Calculated properties

We ran r2SCAN+U on CoF2 [Pbca] and found that its volume is 12.2 Å³ per atom. As measured, CoF2 (P42/mnm) has a volume of 11.68 Å³/atom (diffraction).

When BeB2 [F-43m] is calculated with r2SCAN, the shear modulus is 230 GPa and the Young's modulus (Y) is 513 GPa. Measurements on BeB2 (phase not stated) find a shear modulus of 154 GPa (ceramic, contains small amount of Be2B, density 2.25 g/cm3).

We ran r2SCAN on Co3Sn2 [Pnma] (remark: the magnetic order is undecided) and found that its magnetization M is 0.84 μB per atom.

When SrCu5F4 [Cm] is calculated with the learned potential PET-MAD, at its own relaxed structure and not DFT's, the mean atomic volume of the MLFF-optimized structure is 13.14 Å³ per atom, the MLFF-predicted E_form after MLFF relaxation is -1.658 eV/atom and the MLIP energy above competing phases (MLIP-relaxed structures) is 132 meV/atom.